Computed values

According to MACE-MPA-0 (machine-learned potential), a (101)-oriented tetragonal Ta2Co surface in I4/mcm, tetragonal (5.7-Å-thick slab) has a surface energy per unit area of 2.54 J/m².
According to PBEsol, orthorhombic HfZrTiGeO8 in P222, orthorhombic has a volume per atom of 10.3 Å3/atom.
At the optB88-vdW level, vanadium-site Ti in cubic VC (1 out of 16) shows an electronic density of states near the Fermi level (within about 0.4 eV) of 0.567 states/eV per atom.
At the MS2 level, Al-site Sn (site 2 of 3) in akdalaite (HAl5O8) (1 out of 10) (remark: doubtful: the moment doesn't fit the electron count, so bands are partly filled on this k-mesh) shows a total spin moment per cell of 0.875 μ_B and a largest atomic spin magnetic moment of 0.353 μ_B.
At the PBEsol level, a (11-20)-oriented rhombohedral ordered Cd0.4Zn0.6S0.6Te0.4 surface in R3m, rhombohedral (8.2-Å-thick slab) shows a surface energy per unit area of 0.21 J/m².
According to PBE, a neutral Cd vacancy (site 2 of 2) in monoclinic MgCdZnO3 in Cm, monoclinic (36-atom simulation cell) has a total spin moment per cell of 1.999 μ_B and a largest atomic spin magnetic moment of 0.297 μ_B.
According to PBE+D3(BJ), Se-site As (site 5 of 6) in monoclinic ordered Sb2S1.5Se1.5 in Pm, monoclinic (1 out of 12) has a ΔE_sub of 1.36 eV.
According to LDA, a neutral Cd vacancy (next to 1 S and 3 Te) in trigonal Cd3S2Te in P3m1, trigonal (-3% biaxial epitaxial strain on (0001) (ordered-phase indexing), 24-atom simulation cell) has a computed energy gap between occupied and unoccupied states of 0.000 eV.
According to PET-OMAD-S (machine-learned potential), a (010)-oriented orthorhombic ordered Ga0.5Al0.5As surface in Pmc21, orthorhombic (20.8-Å-thick slab) has a surface energy per unit area of 0.69 J/m².
At the PBEsol level, a neutral Al vacancy in hexagonal Ti4AlC2As in P-6m2, hexagonal (32-atom simulation cell) shows an electronic density of states near the Fermi level (within about 0.4 eV) of 0.587 states/eV per atom.
When InP (F-43m) is measured, the volume is 25.03 Å³/atom (diffraction). At the PBE level, WZ InP shows a volume per atom of 26.3 Å3/atom.
According to PET-OMat-S (machine-learned potential), a (11-20)-oriented rhombohedral ZnAl3C3 surface in R3m, rhombohedral (6.8-Å-thick slab) has a surface energy per unit area of 1.72 J/m².
At the PBEsol level, hexagonal TaWN2 in P-6m2, hexagonal shows a volume per atom of 10.3 Å3/atom.
According to PET-OMat-S (machine-learned potential), Zr-site Hf in rhombohedral Zr3CN in R-3, rhombohedral (1 out of 18) has a ΔE_sub of -0.01 eV.
At the r2SCAN level, orthorhombic NbMo2 in Fmmm, orthorhombic shows an electronic density of states near the Fermi level (within about 0.2 eV) of 0.496 states/eV per atom and an average vF of 8.150 10⁵ m/s.
According to LDA, monoclinic Sc2AlIn3N6 in C2/m, monoclinic has a unit-cell edge length a of 5.479 Å, a b of 9.511 Å, a cell length c of 5.426 Å, a theoretical density of 6.796 g cm⁻³, an average nearest-neighbour interatomic distance of 2.157 Å and a cell angle beta (conventional cell) of 109.5 deg.
In the lab, bulk HfO2 (phase not stated) shows a band gap of 6.0 eV. According to HSE06@PBE, a (100)-oriented polar orthorhombic HfO2 surface in Pca21, orthorhombic (7.9-Å-thick slab) has a computed band gap of 5.87 eV.
According to RPBE, tetragonal TiNbO4 in I-4m2, tetragonal has an electronic density of states near the Fermi level (within about 0.2 eV) of 0.552 states/eV per atom, a spin polarisation of the electronic states near the Fermi level of 65.65 % and a largest atomic spin magnetic moment of 0.415 μ_B.
At the PBE level, a (010)-oriented monoclinic MgCu2TiO4 surface in C2/m, monoclinic (6.1-Å-thick slab) shows a surface energy per unit area of 0.71 J/m².
Measurements on bulk GaAs (F-43m) find a band gap of 1.42 eV (300 K). According to HSE03, a (110)-oriented zinc-blende GaAs surface in F-43m, cubic (4.0-Å-thick slab) has a computed band gap of 2.07 eV.
At the PBE level, As-site C (site 2 of 4) in monoclinic ordered Ga0.6Al0.4As0.8Sb0.2 in Cm, monoclinic (1 out of 12) shows a computed energy gap between occupied and unoccupied states of 0.000 eV.
Measurements on ZnSiO3 (phase not stated) find a formation enthalpy of -1263 kJ/mol (298 K). At the PBE level, rhombohedral ZnSiO3 in R32, rhombohedral shows an E_form of -2.02 eV per atom.
In the lab, In0.5Ga1.5O3 (alloy) shows a band gap of 4.55 eV (PLD film). According to r2SCAN+D4, rhombohedral ordered In0.5Ga1.5O3 in R3, rhombohedral has a computed band gap of 2.51 eV.
At the rSCAN level, a sheet of SnSb2Te4 in R-3m (2 layers) shows an ionization energy of 4.75 eV.
At the MS2 level, a (110)-oriented monoclinic Hf2Ta3 surface in C2/m, monoclinic (8.8-Å-thick slab) shows an electronic density of states near the Fermi level (within about 0.2 eV) of 1.306 states/eV per atom.
At the PBEsol level, a (010)-oriented monoclinic ordered Cd0.5Zn0.5Te surface in Cm, monoclinic (8.8-Å-thick slab) shows a surface energy per unit area of 0.28 J/m².
As measured, Sr2Si (Pnma) has a = 8.11, b = 5.15, c = 9.54 Å (diffraction, on the paper's own axes). At the PBEsol level, orthorhombic Sr2Si in Pnma, orthorhombic shows a unit-cell edge length a of 7.972 Å, a b of 5.092 Å and a cell length c of 9.490 Å.
At the PBEsol level, a (001)-oriented orthorhombic CoRu surface in Cmcm, orthorhombic (5.9-Å-thick slab) shows an electronic density of states near the Fermi level (within about 0.2 eV) of 1.244 states/eV per atom, a spin polarisation of the electronic states near the Fermi level of -17.79 % and a largest atomic spin magnetic moment of 1.333 μ_B.
At the WC level, monoclinic Li4Mg in C2/m, monoclinic shows an electronic density of states near the Fermi level (within about 0.2 eV) of 0.501 states/eV per atom.
At the HSE06@PBE level, monoclinic ordered Zn0.4Cd0.6S0.2Se0.4Te0.4 in Cm, monoclinic shows a computed band gap of 1.07 eV.
According to GFN1-xTB (tight binding), a neutral Ge vacancy (next to 4 Ge) in hexagonal ordered Si0.5Ge0.5 in P-6m2, hexagonal (32-atom simulation cell) has a computed energy gap between occupied and unoccupied states of 0.000 eV.
At the PBEsol level, a neutral Sr vacancy in tetragonal SrAu2O4 in I41/a, tetragonal (relative to the pure elements, supercell of 28 atoms) shows an energy of formation of 9.09 eV.